DFT results

| Formula | Symmetry | System | Functional | Remark | Result | expt. |
|---|---|---|---|---|---|---|
| TaSi7C8 | Cm | neutral Si-on-C antisite (site 2 of 8), 32-atom cell | PBEsol | - | DOS within ~0.4 eV of EF 0.122 states/eV per atom | - |
| CuY3SiSe7 | P63, no. 173 | neutral missing Y atom, 24 atoms per supercell | r²SCAN+D3(BJ) | doubtful: the moment doesn't fit the electron count, so bands are partly filled on this k-mesh | total spin magnetic moment of the cell 0.874 μB; maximum local spin moment 0.254 μB | - |
| Ca2LuSbO6 | R-3 | (11-20) surface, 11.4 Å film | PBEsol | - | IP 5.75 eV | - |
| GaInSSe | P3m1, no. 156 | two-dimensional structure, 4 monolayers | HISS | - | computed lowest direct bandgap 2.096 eV; mh* (harmonic average over directions) 5.407 m_0 | - |
| CuSbS2 | C2/c | - | LDA | doubtful: it includes the strain energy of another functional's geometry | E_form -0.22 eV atom⁻¹ | CuSbS2 (Pnma): formation enthalpy -126.9 kJ/mol (powder, 298 K, EMF with a Cu+ solid electrolyte) |
| titanium cobalt germanide TiCoGe | - | (10-10) surface slab, roughly 10 angstroms thick, using the ordered phase's crystallographic axes, outermost cobalt atoms replaced by molybdenum | r2SCAN | - | DOS within ~0.2 eV of EF 0.709 states/eV per atom | - |
| intermetallic Pt2PdIn4 | R-3m, no. 166 | (10-11)-oriented surface, 7.2 Å thick layer | HSE06 | doubtful: the k-mesh, or the interpolation on it, may be too coarse | DOS within ~0.2 eV of EF 0.355 states/eV per atom | - |
| SnZnCu2S3Se | P1, no. 1 | - | r²SCAN+D3(BJ) | - | computed widest DOS gap near the Fermi level EF 0.373 eV; computed energy gap between occupied and unoccupied states 0.373 eV | - |
| Sc2SbTe | P4/mmm | P substituting for Te, 1 in 8 | LDA | - | DOS within ~0.4 eV of EF 0.475 states/eV per atom | - |
| yttrium zirconium arsenide Y2ZrAs3 | I4/mmm, no. 139 | - | r²SCAN+SOC | doubtful: it includes the strain energy of another functional's geometry | E_form -1.63 eV atom⁻¹ | - |
| intermetallic RhCu2In | I-4m2, no. 119 | neutral Cu on the Rh site, 32 atoms per supercell | r2SCAN | - | DOS within ~0.4 eV of EF 0.358 states/eV per atom | - |
| intermetallic AgPd2Bi | P4/mmm, no. 123 | - | r2SCAN | - | cell volume per atom 18.4 Å3/atom | - |
| PdSeI2 | P-1, no. 2 | (100)-oriented surface, 12.3 Å thick layer | MACE-MPA-0+D3(BJ) (machine-learned potential) | - | surface energy 0.43 J/m² | - |
| CaZrP2 | - | (11-20) film, about 9 Å thick (on the ordered crystal's own axes) | BEEF-vdW | - | electron affinity 4.16 eV | - |
| A15 RhCr3 | Pm-3n, no. 223 | Ru at the Rh position, on 1 of 8 sublattice sites | r2SCAN | - | lattice parameter a 4.594 Å; average of the 12 shortest interatomic distances from the doping site 2.552 Å; atomic volume change ΔΩ/Ω0 0.028 % | - |
| potassium rhodium phosphide KRh2P2 | I4/mmm, no. 139 | (101)-oriented surface, 11.1 Å thick layer | HSE06 | - | work function φ 4.52 eV | - |